First-principles data

SrCa<sub>4</sub>O<sub>5</sub> (C2/m, #12), under biaxial strain of +1.6% in the (001) plane, other dimensions fixed by r2SCAN -> static dielectric constant 17.4
RbPbIrH<sub>6</sub> (P3m1, #156), lattice fixed to that of KPbIrH<sub>6</sub> by r2SCAN -> static dielectric constant 21.8
NaRa<sub>2</sub>O<sub>6</sub>Br (Fm-3m, #225) by r2SCAN -> static dielectric constant 11.6
HP-Bi<sub>2</sub>O<sub>3</sub>, +1.6% equibiaxial strain in (10-10) by PBEsol -> static dielectric constant 43.6; vs expt.: unstrained Bi2O3 (P21/c): static permittivity 18.2 (298 K, at 2 MHz)
chalcopyrite ZnSiP2 (I-42d), -3% uniaxial strain along [110] by r2SCAN+D3(BJ)-ATM -> static dielectric constant 11.1; vs expt.: unstrained ZnSiP2 (I-42d): static permittivity 11.52 (average over crystal directions)
PbHfO<sub>3</sub> (Ima2, #46) by PBEsol+U -> static dielectric constant 30.0; vs expt.: PbHfO3 (perovskite): static permittivity 100
Rb<sub>3</sub>LuCl<sub>6</sub> (R-3, #148) by PBEsol -> static dielectric constant 6.1
Ag<sub>2</sub>TiSe<sub>3</sub> (Imm2, #44) by PBEsol (remark: doubtful) -> static dielectric constant 14.7
SrCaIn4O8 (F-43m), on the lattice of SrCaSc4O8 by PBEsol -> static dielectric constant 8.9
Ca<sub>2</sub>Mg<sub>4</sub>TeS<sub>5</sub> (C2/m, #12) by r2SCAN -> static dielectric constant 17.3
CaS<sub>2</sub> (Immm, #71) by N12 -> static dielectric constant 12.2
SrHfO<sub>3</sub> (R-3c, #167) by r2SCAN -> static dielectric constant 50.1; vs expt.: SrHfO3 (Pnma): static permittivity 31 (ceramic, at 1 MHz)
Na<sub>2</sub>RhO<sub>2</sub>F (P-3m1, #164) by PBEsol -> static dielectric constant 8.2
CdZn<sub>3</sub>W<sub>4</sub>O<sub>16</sub> (P2, #3), +1% equibiaxial strain in (100) by PBEsol -> static dielectric constant 20.2
Ba<sub>2</sub>CaWO<sub>6</sub> (C2/m, #12), uniaxially strained by -2% along [001] by PBEsol -> static dielectric constant 28.4
hexagonal La<sub>2</sub>O<sub>3</sub> by PBEsol -> static dielectric constant 26.6; vs expt.: static permittivity 30 (approximate value)
Rb<sub>5</sub>HBr<sub>3</sub>F (Cm, #8) by PBEsol -> static dielectric constant 7.2
Rb<sub>2</sub>NaGaI<sub>4</sub> (P2/m, #10), at a pressure of 2 GPa by r2SCAN -> static dielectric constant 8.0
CaTiF<sub>6</sub> (Fm-3m, #225) by PBEsol -> static dielectric constant 6.4
Rb<sub>4</sub>SSe (P4/mmm, #123) by LDA -> static dielectric constant 5.9
FrCdCl<sub>3</sub> (Pm-3m, #221), shear strain of +1.5% between the [110] and [001] directions by r2SCAN -> static dielectric constant 9.8
Rb2SeCl4I2 (I4/m) by r2SCAN+D4 -> static dielectric constant 8.6
BaSiN<sub>2</sub> (I-42d, #122), under biaxial strain of +2.4% in the (110) plane, other dimensions fixed by SOGGA11 -> static dielectric constant 50.1
Al<sub>2</sub>GeTe (I-42d, #122), shear strain of +2.25% between the [100] and [001] directions by PBEsol (remark: doubtful) -> static dielectric constant 14.2